DFT results

| formula | symmetry | system | method | remark | result | experiment |
|---|---|---|---|---|---|---|
| MgHfAs2 | C2/m | - | HISS | - | DOS within ~0.4 eV of EF 0.085 states/eV per atom | - |
| Bi3GaHf2 | P-4m2 | (001) plane strained biaxially by -3% | HSE06 | - | DOS within ~0.2 eV of EF 0.299 states/eV per atom; total energy per atom referenced to zero strain 27.98 meV/atom; direction-averaged in-plane stress σip (positive for tension) -6.618 GPa | - |
| HgZn2SeTe2 | Imm2 | +1% uniaxial strain along [010], other dimensions held | Stillinger-Weber (force field) | - | softest optical mode frequency at q = 0 (negative if unstable) 55.10 cm⁻¹ | - |
| Cd3ZnSe4 | R3m | at 4 GPa | HSEsol | - | theoretical lowest direct band-gap energy E_dir 1.640 eV | - |
| Bi3RuCo5Mn3 | Imm2 | - | PBEsol+DMFT | - | largest local d moment surviving at long times in the paramagnet 3.692 μ_B; max. instantaneous d moment 3.810 μ_B | - |
| Mo4W3Ta | Pmmm | (100) plane strained biaxially by -0.75% | PBEsol | - | mean atomic volume 15.6 Å3/atom | - |
| GaIn4P2As3 | R3m | - | PET-OMat-S (machine-learned potential) | - | softest optical mode frequency at q = 0 (negative if unstable) 32.75 cm⁻¹; mean phonon thermal conductivity κph at a temperature of 300 K 18.07 W/m-K; phonon thermal conductivity perpendicular to the c-axis at 300 K 18.82 W/m-K; average lattice thermal conductivity of the isotopically pure crystal at 300 K 18.13 W/m-K | - |
| SrCaCdAsSb | Cmc21 | +1% uniaxial strain along [100] | MS0 | - | mean atomic volume 29.8 Å3/atom | - |
| InLu3Mg2 | P-3m1 | - | r²SCAN | - | theoretical band gap 0.00 eV | - |
| ruthenium diselenide | P4_2/mnm | - | GAM | - | DOS within ~0.2 eV of EF 0.611 states/eV per atom | - |
| AuLiTe | P6_3mc | - | HSE06 | - | mean atomic volume 22.2 Å3/atom | - |
| Na3RbAg2Bi2 | Pm | - | r²SCAN | - | mean atomic volume 30.8 Å3/atom | - |
| w-boron nitride | - | - | r²SCAN | without LO-TO splitting | highest phonon wavenumber at q = 0 (without LO–TO splitting) 1143 cm⁻¹ | BN (hexagonal, AA' stacking, P63/mmc): highest zone-centre phonon = 1367 cm⁻¹ (infrared spectroscopy) |
| YLaCN2O2 | P3m1 | at 5 GPa | r²SCAN | without LO-TO splitting | highest phonon wavenumber at q = 0 (without LO–TO splitting) 2147 cm⁻¹ | - |
| Cu2Zn4Ni | I4/mmm | - | HSE06 | - | DOS within ~0.2 eV of EF 0.233 states/eV per atom | - |
| GePTe3 | R-3 | - | HSE06+D3(BJ) | - | mean atomic volume 27.0 Å3/atom | - |
| MnBa2TeO6 | Fm-3m | - | r²SCAN | not the ground state | highest spin moment of any atom 4.356 μ_B | ordered moment = 4.34 μB (for Mn, 2.1 K, neutron powder diffraction) |
| tin monophosphide | R3m | - | rVV10 | - | DOS within ~0.2 eV of EF 0.085 states/eV per atom | - |
| VTi2C2Si | P3m1 | - | HSE03 | - | theoretical band gap 0.00 eV | - |
| tetragonal tungstic oxide | P4/nmm | - | PBEsol | - | theoretical band gap 0.57 eV | WO3 (phase not stated): band gap = 2.6 eV (direct) |
| Cs2AuCl | Cmcm | +2.4% biaxial strain in the (001) plane, other dimensions held | HSE06 | - | theoretical band gap 0.96 eV | - |
| Nb2WVC4 | Cm | - | SOGGA11 | - | mean atomic volume 10.8 Å3/atom | - |
| Zr2HfC2 | R-3m | - | r²SCAN | - | mean atomic volume 15.4 Å3/atom | - |
| Bi2AuGa | R3m | at 6 GPa | r²SCAN | - | lattice parameter a 4.097 Å; c lattice constant 23.57 Å; mass per unit volume 9.957 g/cc; nearest-neighbor distance averaged over all atoms 2.654 Å; smallest first-neighbour distance of gold 2.688 Å; maximum distance from Au to its first-shell neighbors 2.724 Å | - |